Computed values

Fe3Pd5(110) slab in No. 123, 3.8 Å slab
functional: r²SCAN
net spin moment: 1.5 μ_B/atom

MnRbSe2(100) slab in No. 119, 7.9 Å slab
functional: vdW-DF-cx
net spin moment: 1.0 μ_B/atom

CrZn4(110) slab in No. 87, 12.6 Å slab
functional: HSE12s
net spin moment: 0.8 μ_B/atom

YFeB in P4/nmm
functional: r²SCAN
net spin moment: 0.4 μ_B/atom

Co2GeLa2Si in No. 99
functional: r²SCAN+rVV10
net spin moment: 0.2 μ_B/atom

Br4Cl2ReTl2(110) slab in No. 12, 11.5 Å slab
functional: r²SCAN
remark: not the ground state
net spin moment: 0.3 μ_B/atom

LaPtNi4 in Cmmm
functional: AM05
net spin moment: 0.2 μ_B/atom

Fe5Mn3(11-20) slab in No. 166, 4.8 Å slab
functional: r²SCAN
remark: doubtful: the cells may be in different spin or electronic states, so their differences needn't come from the stated change
net spin moment: 2.6 μ_B/atom

CoNi4(100) slab in No. 87, 8.2 Å slab
functional: HISS
remark: doubtful: the cells may be in different spin or electronic states, so their differences needn't come from the stated change
net spin moment: 1.1 μ_B/atom

Nb2S8VW in No. 25
functional: SOGGA
remark: doubtful
net spin moment: 0.1 μ_B/atom

CoFeNi3(110) slab in No. 107, 5.2 Å slab
functional: r²SCAN+rVV10
net spin moment: 1.5 μ_B/atom

PPtTb(11-20) slab in No. 187, 4.1 Å slab
functional: PBEsol+SOC
net spin moment: 1.9 μ_B/atom

AgFe2Pd8, thin film exposing the (100) face, approximately 13 Å thick, indexed in the ordered unit cell, with Ni on the outermost Fe sites
functional: HSE
net spin moment: 0.7 μ_B/atom

perovskite MnO3Ti(100) slab, 10.6 Å slab
functional: HSE
remark: not the ground state
net spin moment: 1.0 μ_B/atom

ErGeTi in No. 129
functional: r²SCAN+SOC
net spin moment: 1.2 μ_B/atom
experimental value: saturation moment per atom 2.767 μB (polycrystal, in a saturating field, 2 K, magnetisation isotherm up to 7 T)

Cu2Ni4Pd in No. 8
functional: LDA
net spin moment: 0.3 μ_B/atom

DyFe4Si2(100) slab in No. 136, 3.5 Å slab
functional: GGA-PBEsol
net spin moment: 1.6 μ_B/atom

RuTi3(110) slab in No. 225, 6.6 Å slab
functional: HSE
net spin moment: 0.8 μ_B/atom

CrCs2F6(110) slab in No. 225, 6.3 Å slab
functional: HLE16
net spin moment: 0.2 μ_B/atom

CeY3S6 in P21/m, (010) surface, 5.9 Å film
functional: GGA-PBEsol
net spin moment: 0.1 μ_B/atom

MnNi2Re5Si8Y4 in No. 121
functional: GGA-PBEsol
net spin moment: 0.1 μ_B/atom

Co4NiRu in No. 38
functional: GGA-PBEsol
net spin moment: 1.0 μ_B/atom

Al2CoPd4Pt2 in No. 8
functional: GGA-PBEsol
net spin moment: 0.2 μ_B/atom

GdSbSc in No. 129
functional: GGA-PBEsol
net spin moment: 2.3 μ_B/atom

CuFe4Rh5 in No. 123
functional: HSE
net spin moment: 1.9 μ_B/atom

MoO6Zr2 in No. 12
functional: vdW-DF-C09
net spin moment: 0.2 μ_B/atom

USb in Fm-3m, (001) surface, 18.3 Å film
functional: r²SCAN
remark: doubtful: the cell isn't fully relaxed
net spin moment: 1.5 μ_B/atom

double perovskite Ca2NiO6W(010) slab, 8.3 Å slab
functional: r²SCAN
net spin moment: 0.2 μ_B/atom

tetragonal rutile O2V(001) slab, 7.0 Å slab
functional: LDA
net spin moment: 0.2 μ_B/atom

HCoO2 in R-3m, (11-20) surface, 11.4 Å film
functional: HISS
net spin moment: 0.2 μ_B/atom

Fe2NiTe2 in No. 72, two-dimensional structure, number of layers: 1
functional: BEEF-vdW
net spin moment: 1.2 μ_B/atom

MnN3Sr3(0001) slab in No. 176, 5.2 Å slab
functional: HISS
net spin moment: 0.1 μ_B/atom